Computed values

Sn₅S₂I₆ in C2/m
functional: an optimally tuned hybrid (PBE-based)
SR exact-exchange weight from optimal tuning: 38.3 %
Wannier function spread (tuning orbital): 2.60 Å²

NiLiSi₂O₆ in C2/c
functional: r²SCAN+U
largest site-resolved magnetic moment: 1.05 μ_B
saturation magnetic polarisation Js: 0.12 T
energy of the lowest non-ferromagnetic order relative to the ferromagnetic state: 3 meV per magnetic atom

LaAl(BO3)2 in R32
functional: HSE06
total magnetic moment per atom: 0.00 μB/atom

CrLiSi₂O₆ in C2/c
functional: PBE
largest site-resolved magnetic moment: 2.33 μ_B
saturation magnetic polarisation Js: 0.00 T
energy of the lowest non-ferromagnetic order relative to the ferromagnetic state: -7 meV per magnetic atom
experimental value: CrLiSi2O6 (monoclinic pyroxene, low-temperature, P21/c): ordered moment = 2.06 μB (powder, for Cr, neutron diffraction)

Fe-Co-Rh compound Fe₂CoRh in Fm3̄m, transition: Curie
functional: PBE linear response, mean field
linear-response mean-field estimate of the Curie point: 1797 K

Mn-Co compound Mn₂Co₃ in I4/mmm
functional: r2SCAN
ρ: 8.09 g/cc
E_coh: 4.26 eV per atom
density of states at the Fermi energy: 0.62 per eV per atom

Fe5Sb4 in P63/mmc
functional: r2SCAN
formation energy from the elements: 0.13 eV per atom

cubic BaF2 in Fm-3m
functional: PBE0
average volume per atom: 19.9 A^3/atom
experimental value: volume = 19.86 Å³/atom (diffraction)

NaBaAs in P4/nmm
functional: r²SCAN+rVV10
formation energy from the elements: -1.06 eV per atom

strontium manganese phosphide (SrMn₂P₂) in I4/mmm
functional: r²SCAN linear response
Curie-Weiss temperature from linear response: -3392 K

S4O7F8 in P1
functional: r²SCAN+D4
average volume per atom: 14.4 A^3/atom

lithium lanthanum niobium oxide (LiLa₂NbO₆) in R3̄
functional: r2SCAN
formation energy from the elements: -3.30 eV per atom

Rh₄Li₃SiB₂ in P4/mbm
functional: PBE
formation energy from the elements: -0.50 eV per atom

manganese nickel phosphide (MnNi₄P) in Pmn2₁
functional: r2SCAN
average volume per atom: 11.2 A^3/atom

calcium lanthanum manganese germanide (CaLaMn₂Ge₂) in P4mm
functional: PBE
ρ: 5.54 g/cc
decomposition energy ΔEd (compound minus competing phases): 73 meV atom⁻¹
E_coh: 4.00 eV per atom
density of states at the Fermi energy: 0.75 per eV per atom

ZrSiSb in I4/mmm
functional: r2SCAN
average volume per atom: 20.4 A^3/atom